Computed values

BaSr3Pd4Ag2 in C2 by PET-OMAD-S (machine-learned potential) -> shear modulus (Hill average) 22.98 GPa, Young's modulus (Hill average) 60.79 GPa, highest zone-centre vibration of the computed cell 166.5 cm⁻¹, energy of mixing from Sr2Pd2Ag and Ba2Pd2Ag in the Immm structure 4.856 meV/atom, Poisson's ratio (Hill average) 0.322, longitudinal speed of sound in a polycrystal 3.491 km/s
BaSnS$_3$ in R-3c, rhombohedral by PBEsol -> volume 24.8 Å³ per atom
Ti$_2$ZnSn in P4/mmm, tetragonal by PBEsol -> volume 16.8 Å³ per atom
BC8 Si, +1.2% [111] uniaxial strain by GFN1-xTB (tight binding) -> calculated band gap 0.00 eV [experiment: unstrained Si (Ia-3): band gap 0.03 eV (far-infrared transmission)]
KGeP in R3m, rhombohedral by RPA@r2SCAN -> formation energy -0.36 eV per atom
IrRu$_2$ in Immm, orthorhombic by PBEsol -> density of states within about 0.2 eV of the Fermi level 0.929 states/eV per atom, mean Fermi velocity 5.832 10⁵ m/s, Drude plasma energy (mean over directions) 9.476 eV, resistivity times mean free path, ρλ (mean over directions) 4.188 10⁻¹⁶ Ω m²
B$_3$P$_2$Sb in P3m1, trigonal by LDA -> calculated smallest direct gap 1.609 eV
LaYS2 in P4/mmm by r2SCAN+rVV10 -> formation energy -2.39 eV per atom
Mg$_2$STe in I-42d, tetragonal by r²SCAN -> formation energy -1.33 eV per atom
Mg$_2$SSe in R-3m, rhombohedral, (0001)-plane biaxial strain: -0.5% by PBEsol -> volume 18.6 Å³ per atom
LaYOs$_2$Ge$_2$Si$_4$ in Amm2, orthorhombic by r²SCAN -> lowest optical phonon at the zone centre (negative if imaginary) 89.92 cm⁻¹
Pd$_5$SiP in P4/mmm, tetragonal by HSE12 -> density of states within about 0.2 eV of the Fermi level 0.315 states/eV per atom